Simulation summary

Compound & Space group & Case & measured & Theory & Volume per atom [Å3/atom] \\
\hline
TaMo₂SiC₄ & P3m1 & - & - & HSE12 & 12 \\
Pb₈SSe₃Te₄ & R-3m & - & - & PET-MAD-S 1.6 (machine-learned potential) & 32 \\
Nb₂MoRh intermetallic & Fm-3m & - & - & PET-OMAD-S (machine-learned potential) & 16 \\
AgZrZn₂ intermetallic & Amm2 & - & - & PBEsol & 17 \\
3R-WSe₂ & - & (0001) biaxial strain, ε = -0.5% & unstrained WSe2 (P63/mmc): volume 20.15 Å³/atom (diffraction) & r2SCAN+D3(BJ) & 20 \\
TiNbMoGe & P4mm & - & - & PBEsol & 16 \\
Sr₂SSe & R-3m & - & - & PBEsol & 28 \\
Pb₄ZnS₅ (lead zinc sulfide) & I4 & - & - & r2SCAN & 25 \\
MgBiO₃ (magnesium bismuth oxide) & R-3 & - & - & MACE-MPA-0 (machine-learned potential) & 14 \\
GeSi10C & P3m1 & - & - & PBEsol & 19 \\
La₂NiZn intermetallic & R3m & - & - & r2SCAN & 26 \\
Sn₂GeSi₅ & P3m1 & - & - & HISS & 23 \\
HfTi₂Ag₃ intermetallic & P4/mmm & - & - & PET-OMat-S (machine-learned potential) & 18 \\
CuAsTe & P-3m1 & - & - & optB86b-vdW & 25 \\
antiperovskite Mn₄N & Pm-3m & at 6 GPa & Mn4N (Pm-3m) at ambient pressure: volume 11.57 Å³/atom (diffraction) & HSE03 & 13 \\
K₂CdGeTe₄ & I-4 & - & - & PBEsol & 37 \\